Simulation summary

Y3Ru2Cd (space group P4/mmm), on the lattice of Y3Ru2In by DFT-r2SCAN → resistivity from phonons at 300 K (in the basal plane) 14.91 μΩ cm, resistivity from phonons at 300 K (along c) 16.78 μΩ cm, electron-phonon coupling constant λ 0.346, electrons' mean free path at 300 K 9.437 nm
CuAgZr2 (space group P4mm, No. 99), lattice fixed to that of Ti2AgCu by DFT-r2SCAN → resistivity from phonons at 300 K (in the basal plane) 12.18 μΩ cm, resistivity from phonons at 300 K (along c) 12.57 μΩ cm, electron-phonon coupling constant λ 0.321, electrons' mean free path at 300 K 9.070 nm
SnZr2N (space group R3m, No. 160), lattice fixed to that of Ti2SnN by DFT-r2SCAN → resistivity from phonons at 300 K (in the basal plane) 7.259 μΩ cm, resistivity from phonons at 300 K (along c) 31.04 μΩ cm, electron-phonon coupling constant λ 0.299, electrons' mean free path at 300 K 13.71 nm
Zr3C2 (space group R-3m) by DFT-PBEsol → resistivity from phonons at 300 K (in the basal plane) 15.35 μΩ cm, resistivity from phonons at 300 K (along c) 41.38 μΩ cm, electron-phonon coupling constant λ 0.162, electrons' mean free path at 300 K 11.77 nm
Ba2Al7Sn (space group P-4m2), on the lattice of Ba2Al7Ge by DFT-r2SCAN → resistivity from phonons at 300 K (in the basal plane) 13.35 μΩ cm, resistivity from phonons at 300 K (along c) 100.3 μΩ cm, electron-phonon coupling constant λ 0.345, electrons' mean free path at 300 K 12.03 nm
Ta2Ti (space group I4/mmm, No. 139), lattice fixed to that of TiV2 by DFT-r2SCAN (remark: doubtful) → resistivity from phonons at 300 K (in the basal plane) 37.11 μΩ cm, resistivity from phonons at 300 K (along c) 52.65 μΩ cm, electron-phonon coupling constant λ 2.550, electrons' mean free path at 300 K 1.085 nm
ordered ZrAl0.5In0.5 (space group I4/mmm, No. 139), lattice fixed to that of Zr2ZnIn by DFT-PBEsol → resistivity from phonons at 300 K (in the basal plane) 15.30 μΩ cm, resistivity from phonons at 300 K (along c) 42.84 μΩ cm, electron-phonon coupling constant λ 0.372, electrons' mean free path at 300 K 6.920 nm
ThCr2Si2-type Co2LaSi2 (space group I4/mmm, No. 139) by DFT-r2SCAN → resistivity from phonons at 300 K (in the basal plane) 27.59 μΩ cm, resistivity from phonons at 300 K (along c) 11.62 μΩ cm, electron-phonon coupling constant λ 0.252, electrons' mean free path at 300 K 8.342 nm
HfNbN2 (space group P-6m2), 3 + 3 superlattice by DFT-PBEsol → resistivity from phonons at 300 K (in the basal plane) 45.25 μΩ cm, resistivity from phonons at 300 K (along c) 47.31 μΩ cm, electron-phonon coupling constant λ 0.328, electrons' mean free path at 300 K 6.590 nm
IrCu3 (space group I4/mmm) by DFT-r2SCAN → resistivity from phonons at 300 K (in the basal plane) 16.74 μΩ cm, resistivity from phonons at 300 K (along c) 32.01 μΩ cm, electron-phonon coupling constant λ 0.208, electrons' mean free path at 300 K 8.049 nm
TaW5 (space group P-3m1) by DFT-PBEsol → resistivity from phonons at 300 K (in the basal plane) 3.995 μΩ cm, resistivity from phonons at 300 K (along c) 4.181 μΩ cm, electron-phonon coupling constant λ 0.196, electrons' mean free path at 300 K 24.72 nm
Mg2AuZn3 (space group R-3m) by DFT-r2SCAN → resistivity from phonons at 300 K (in the basal plane) 9.710 μΩ cm, resistivity from phonons at 300 K (along c) 8.998 μΩ cm, electron-phonon coupling constant λ 0.352, electrons' mean free path at 300 K 15.15 nm
Ni2LaAs2 (space group P-3m1, No. 164), lattice fixed to that of SrNi2As2 by DFT-PBEsol → resistivity from phonons at 300 K (in the basal plane) 21.29 μΩ cm, resistivity from phonons at 300 K (along c) 23.60 μΩ cm, electron-phonon coupling constant λ 0.300, electrons' mean free path at 300 K 7.144 nm
Co3YB2 (space group P6/mmm, No. 191) by DFT-r2SCAN → resistivity from phonons at 300 K (in the basal plane) 58.81 μΩ cm, resistivity from phonons at 300 K (along c) 6.973 μΩ cm, electron-phonon coupling constant λ 0.323, electrons' mean free path at 300 K 6.696 nm
AuCuLaMg (space group R3m, No. 160), lattice fixed to that of MgLaPtAu by DFT-PBEsol → resistivity from phonons at 300 K (in the basal plane) 18.95 μΩ cm, resistivity from phonons at 300 K (along c) 54.44 μΩ cm, electron-phonon coupling constant λ 0.485, electrons' mean free path at 300 K 5.440 nm
hcp Au, initial structure: hcp by DFT-r2SCAN (remark: doubtful: two programs disagree under PBEsol) → resistivity from phonons at 300 K (in the basal plane) 3.138 μΩ cm, electron-phonon coupling constant λ 0.243; vs measured: Au (Fm-3m): resistivity 2.2 μΩ cm (bulk value), electron–phonon coupling constant 0.13 (femtosecond pump-probe reflectivity)
NiCo2Si6 (space group P-3m1, No. 164) by DFT-PBEsol → resistivity from phonons at 300 K (in the basal plane) 7.677 μΩ cm, resistivity from phonons at 300 K (along c) 9.628 μΩ cm, electron-phonon coupling constant λ 0.272, electrons' mean free path at 300 K 15.94 nm
AlV2C (space group R3m, No. 160) by DFT-r2SCAN → resistivity from phonons at 300 K (in the basal plane) 14.23 μΩ cm, resistivity from phonons at 300 K (along c) 68.35 μΩ cm, electron-phonon coupling constant λ 0.406, electrons' mean free path at 300 K 6.673 nm; vs measured: AlV2C (P63/mmc): resistivity 25 μΩ cm (300 K), resistivity 80 μΩ cm (polycrystal, 295 K, four-probe)
V2Ti (space group I4/mmm, No. 139) by DFT-r2SCAN (remark: doubtful) → resistivity from phonons at 300 K (in the basal plane) 48.00 μΩ cm, resistivity from phonons at 300 K (along c) 76.78 μΩ cm, electron-phonon coupling constant λ 1.297, electrons' mean free path at 300 K 1.376 nm
Zr2B (space group R3m, No. 160) by DFT-r2SCAN → resistivity from phonons at 300 K (in the basal plane) 49.29 μΩ cm, resistivity from phonons at 300 K (along c) 233.5 μΩ cm, electron-phonon coupling constant λ 0.801, electrons' mean free path at 300 K 3.653 nm
Al3Ru2Rh (space group P4/mmm, No. 123) by DFT-PBEsol → resistivity from phonons at 300 K (in the basal plane) 8.387 μΩ cm, resistivity from phonons at 300 K (along c) 10.19 μΩ cm, electron-phonon coupling constant λ 0.308, electrons' mean free path at 300 K 10.34 nm
Cu3Au (space group I4/mmm, No. 139) by DFT-r2SCAN → resistivity from phonons at 300 K (in the basal plane) 2.781 μΩ cm, resistivity from phonons at 300 K (along c) 2.366 μΩ cm, electron-phonon coupling constant λ 0.155, electrons' mean free path at 300 K 32.29 nm; vs measured: Cu3Au (Pm-3m): resistivity 4.6 μΩ cm (ordered, slow cooled from 400 C, before irradiation), resistivity 4 μΩ cm (atomically ordered); Cu3Au (ordered, Pm-3m): electron–phonon coupling constant 0.13 (4.2 K, ordered (annealed) alloy, point-contact lambda derived from spectra, point-contact spectroscopy)
SnPt3 (space group P63/mmc, No. 194), lattice fixed to that of Ni3Sn by DFT-PBEsol → resistivity from phonons at 300 K (in the basal plane) 15.53 μΩ cm, resistivity from phonons at 300 K (along c) 3.877 μΩ cm, electron-phonon coupling constant λ 0.232, electrons' mean free path at 300 K 16.27 nm; vs measured: SnPt3 (Pm-3m): resistivity 162 μΩ cm (film, 60 nm, 295 K, DC transport on a Hall bar)
In (space group I4/mmm), +1% uniaxial strain along [001] by DFT-PBEsol → resistivity from phonons at 300 K (in the basal plane) 7.716 μΩ cm, resistivity from phonons at 300 K (along c) 7.519 μΩ cm, electron-phonon coupling constant λ 0.897, electrons' mean free path at 300 K 9.967 nm; vs measured: unstrained In (I4/mmm): electron–phonon coupling constant 0.69 (by McMillan's formula, inverted McMillan formula from Tc and the Debye temperature); unstrained In (body-centred tetragonal, I4/mmm): resistivity 8.3 μΩ cm (in the basal plane, 273 K); unstrained In (tetragonal, I4/mmm): resistivity 8 μΩ cm (single crystal, along c, 298 K)
PtRu2 (space group P-62m, No. 189) by DFT-r2SCAN → resistivity from phonons at 300 K (in the basal plane) 29.80 μΩ cm, resistivity from phonons at 300 K (along c) 22.49 μΩ cm, electron-phonon coupling constant λ 0.746, electrons' mean free path at 300 K 2.723 nm
Mo3Ta2N5 (space group P-6m2, No. 187) by DFT-r2SCAN → resistivity from phonons at 300 K (in the basal plane) 57.00 μΩ cm, resistivity from phonons at 300 K (along c) 57.18 μΩ cm, electron-phonon coupling constant λ 1.276, electrons' mean free path at 300 K 2.283 nm
MoTaN (space group P4/nmm, No. 129) by DFT-r2SCAN → resistivity from phonons at 300 K (in the basal plane) 8.997 μΩ cm, resistivity from phonons at 300 K (along c) 68.14 μΩ cm, electron-phonon coupling constant λ 0.419, electrons' mean free path at 300 K 15.33 nm
Ni3RuY4 (space group P4/mmm, No. 123) by DFT-r2SCAN → resistivity from phonons at 300 K (in the basal plane) 12.83 μΩ cm, resistivity from phonons at 300 K (along c) 8.222 μΩ cm, electron-phonon coupling constant λ 0.200, electrons' mean free path at 300 K 12.31 nm
Nb4AuGaC2 (space group P-6m2) by DFT-r2SCAN → resistivity from phonons at 300 K (in the basal plane) 21.08 μΩ cm, resistivity from phonons at 300 K (along c) 138.1 μΩ cm, electron-phonon coupling constant λ 0.363, electrons' mean free path at 300 K 6.348 nm
D019 WIr3 (space group P63/mmc) by DFT-r2SCAN → resistivity from phonons at 300 K (in the basal plane) 19.65 μΩ cm, resistivity from phonons at 300 K (along c) 15.66 μΩ cm, electron-phonon coupling constant λ 0.404, electrons' mean free path at 300 K 6.689 nm
ScRhAu2 (space group I4/mmm) by DFT-r2SCAN → resistivity from phonons at 300 K (in the basal plane) 22.50 μΩ cm, resistivity from phonons at 300 K (along c) 10.07 μΩ cm, electron-phonon coupling constant λ 0.167, electrons' mean free path at 300 K 15.99 nm
ZnSc2 (space group I4/mmm, No. 139) by DFT-r2SCAN → resistivity from phonons at 300 K (in the basal plane) 79.50 μΩ cm, resistivity from phonons at 300 K (along c) 53.46 μΩ cm, electron-phonon coupling constant λ 0.407, electrons' mean free path at 300 K 2.900 nm